DFT results

With HSE, we obtain for Zn5S3Te2 [Imm2] (remark: doubtful: it includes the strain energy of another functional's geometry) a formation energy of -0.78 eV/atom.
Calculations on LaTlSSe [P-6m2] (on the lattice of YTlSSe) with r²SCAN (remark: without LO-TO splitting) yield a highest zone-center phonon frequency of 285 cm-1.
With r²SCAN, we obtain for Cd2Be4SOTe4 [C2] a mean electron effective mass of 0.23 m_e.
Calculations on PbZnSn2Se4 [Pmmm] with r²SCAN yield a volume of 25.6 Å³/atom.
With WC, we obtain for La2AgIn3 [P3m1] (at 1.5 GPa) a volume of 26.2 Å³/atom.
Calculations on LiLa2RuO6 [P21/c] with r²SCAN (remark: not the ground state) yield a formation energy of -2.71 eV/atom.
Calculations on zinc-blende beryllia (+3% biaxial strain in the (001) plane) with r²SCAN yield a volume of 7.1 Å³/atom. When unstrained BeO (P63mc) is measured, the volume is 6.90 Å³/atom (diffraction).
Calculations on ilmenite LN (+2% biaxial strain in the (11-20) plane) with CHGNet 0.3.0 (machine-learned potential) yield a volume of 12.0 Å³/atom. When unstrained LiNbO3 (R-3) is measured, the volume is 11.26 Å³/atom (diffraction).
With r²SCAN, we obtain for Cd4Mg2Se3STe2 [C2] a computed band gap of 1.41 eV.
Calculations on inverse Heusler Fe2CoGe with PET-OMat-S (machine-learned potential) yield a formation energy of -0.17 eV/atom.
With SevenNet-l3i5 (machine-learned potential), we obtain for Cd4SSe2Te [R3m] a lowest optical phonon at the zone centre (negative if imaginary) of 20.28 cm⁻¹.
Calculations on Ga2AlB2As5 [R3m] with GGA-PBEsol yield a lowest optical phonon at the zone centre (negative if imaginary) of 47.44 cm⁻¹.